zinc metal [No. 220]
functional: SevenNet-l3i5 (machine-learned potential)
volume: 16.1 Å³ per atom
measured: Zn (P63/mmc): volume 15.21 Å³/atom (diffraction)

InBN2 [No. 156]
functional: DFT-LDA
remark: without LO-TO splitting
top zone-centre optical mode: 1160 cm^-1

As3N5 [No. 44], -2.4% (100) biaxial strain
functional: r2SCAN meta-GGA
lattice parameter a: 2.847 angstrom
b-axis lattice constant: 13.39 angstrom
c-axis lattice parameter: 4.553 angstrom
calculated density: 5.640 g cm⁻³
avg. NN distance rNN: 1.805 angstrom
d_min(As–first shell): 1.751 angstrom

GeSiO4 [No. 65]
functional: PET-OMat-S (machine-learned potential)
remark: without LO-TO splitting
top zone-centre optical mode: 839 cm^-1